Computed values

## ScNaTe2 (space group P-421m), on the lattice of ScAgTe2
LDA results
calculated band gap: 0.52 eV
experiment: unstrained ScNaTe2 (R-3m): band gap 1.2 eV (powder, optical absorption)